Calculated properties

| Compound | Symmetry | System | Functional | Remark | Result | experiment |
|---|---|---|---|---|---|---|
| CaSc2NbO6 | R32 | - | DFT (PBE) | - | volume 12.7 Å³/atom | - |
| 3R-molybdenum(IV) sulfide | R3m, No. 160 | [0001], [11-20] shear strain component = +1.5% | DFT-LDA | without LO-TO splitting | highest zone-center phonon 470 cm-1 | unstrained MoS2 (P63/mmc): highest zone-centre phonon = 470 cm⁻¹ (300 K, infrared reflectivity) |
| rhombohedral ordered Ge0.9Si0.1 | R3m, No. 160 | (0001) in-plane biaxial strain of -0.5% | DFT (PBEsol) | - | strain normal to the (0001) plane 0.188 % | - |
| tetragonal Au2S4SiZn | I-42m, No. 121 | - | DFT (PBEsol) | - | formation energy -0.34 eV/atom | - |
| cubic palladium ditelluride (PdTe2) | Pa-3, No. 205 | - | DFT-LDA | - | shear modulus (Hill average) 33.14 GPa; Young's modulus (Hill average) 89.64 GPa; elastic constant C11 146.0 GPa; elastic constant C12 78.71 GPa; elastic constant C44 32.82 GPa; Poisson's ratio (Hill average) 0.352 | - |
| Mn3AlC | Pm-3m | spins ferromagnetic | DFT (PBEsol) | - | magnetic moment 0.75 μB/atom | Mn3AlC (Pm-3m): saturation moment per atom = 0.726 μB (powder, 77 K, Faraday balance) |
| tetragonal B4Cr4FeMn | P4/m, No. 83 | - | SevenNet-l3i5 (machine-learned potential) | - | shear modulus (Hill average) 143.3 GPa; Young's modulus (Hill average) 371.0 GPa; elastic constant C11 443.7 GPa; elastic constant C12 191.1 GPa; elastic constant C13 253.8 GPa; elastic constant C33 425.3 GPa | - |
| orthorhombic AlAs2In2P | Imm2, No. 44 | [010], [001] shear strain component = +1.5% | DFT (r2SCAN) | - | hole mass (harmonic mean over directions) 0.176 m_e; energy relative to the unstrained cell 0.841 meV/atom; shear stress 0.705 GPa | - |
| orthorhombic perovskite magnesium metagermanate | - | (001) in-plane biaxial strain of +0.5% | rigid-ion Morse (force field) | - | volume 9.5 Å³/atom | unstrained MgGeO3 (C2/c): volume = 10.88 Å³/atom (293 K, diffraction) |
| cubic AlCo4CuSe8 | F-43m, No. 216 | uniaxial [111] strain of -0.5% | MACE-MPA-0 (machine-learned potential) | - | volume 18.5 Å³/atom | - |
| rhombohedral HfO8Ta3 | R-3, No. 148 | at 3 gigapascals | DFT (PBE) | - | density of states within about 0.4 eV of the Fermi level 0.652 states/eV per atom | - |
| trigonal AlGaInSb3 | P3m1, No. 156 | (0001) in-plane biaxial strain of +0.5% | DFT (PBEsol) | - | calculated band gap 0.00 eV | - |
| trigonal Bi2Ga2GeSe7 | P-3m1, No. 164 | - | rVV10 | - | formation energy -0.34 eV/atom | - |
| A15 V3Pb | Pm-3n | -1.6% uniaxial strain along [111] | SCAN | - | calculated band gap 0.00 eV | unstrained V3Pb (A15, Pm-3n): band gap = 0 eV (a metal, no gap) |
| β-indium(II) selenide | - | - | PBE+D3(BJ) | - | volume 29.5 Å³/atom | - |
| vacancy-ordered double perovskite cesium titanium(IV) chloride | - | same cell size and shape as Cs2ZrCl6 | DFT (PBEsol) | - | mean distance to the nearest neighbour 2.644 Å; mean distance from the Ti site to its 6 nearest neighbours 2.345 Å | - |